DFT results

With DFT (r2SCAN), we obtain for hexagonal Ba$_{2}$Ag$_{6}$Zn$_{3}$ (P-62m, no. 189) an atomic volume of 23.3 Å3/atom.
Calculations on tetragonal CaAgAu$_{2}$ (P4/mmm, no. 123) with DFT (r2SCAN) yield an atomic volume of 20.3 Å3/atom.
With DFT (r2SCAN), we obtain for cubic CeBe$_{13}$ (Fm-3c, no. 226) an atomic volume of 9.8 Å3/atom. As measured, CeBe13 (Fm-3c) has a volume of 9.97 Å³/atom (100 K, diffraction).
Calculations on cubic Na$_{6}$AgCl$_{8}$ (Fm-3m, no. 225) with DFT (r2SCAN) yield an atomic volume of 23.2 Å3/atom.
With DFT (r2SCAN), we obtain for tetragonal Th$_{4}$Fe$_{13}$Sn$_{5}$ (P4/mbm, no. 127) an atomic volume of 18.8 Å3/atom.
Calculations on tetragonal MgMnSe$_{2}$ (P4/mmm, no. 123) with DFT (r2SCAN) yield an atomic volume of 20.2 Å3/atom.
With DFT (r2SCAN), we obtain for rhombohedral Sc$_{4}$MgIr$_{2}$ (R-3m, no. 166) an atomic volume of 19.7 Å3/atom.
Calculations on hexagonal HfIr$_{6}$Si$_{4}$ (P-6m2, no. 187) with DFT (r2SCAN) yield an atomic volume of 14.4 Å3/atom.
With DFT (r2SCAN), we obtain for TiNiPdGa (F-43m) an atomic volume of 13.8 Å3/atom.
With DFT (r2SCAN), we obtain for K₃CeF₇ (Cm) an atomic volume of 19.0 Å3/atom.
Calculations on orthorhombic Rh$_{3}$Zn$_{2}$Al (Cmmm, no. 65) with DFT (r2SCAN) yield an atomic volume of 13.2 Å3/atom.
With r²SCAN+U, we obtain for NaScPuCl6 (P-31c) an atomic volume of 27.3 Å3/atom.
With DFT (r2SCAN), we obtain for hexagonal ScCo$_{3}$Si$_{2}$ (P6/mmm, no. 191) an atomic volume of 12.6 Å3/atom.
Calculations on rhombohedral Ba$_{3}$Rh$_{7}$P$_{2}$ (R-3m, no. 166) with DFT (r2SCAN) yield an atomic volume of 19.3 Å3/atom.
With DFT (r2SCAN), we obtain for monoclinic Fe$_{5}$As (C2/m, no. 12) an atomic volume of 12.3 Å3/atom.
Calculations on AgNSc$_{3}$ (P4/mbm) with DFT (r2SCAN) yield an atomic volume of 17.2 Å3/atom.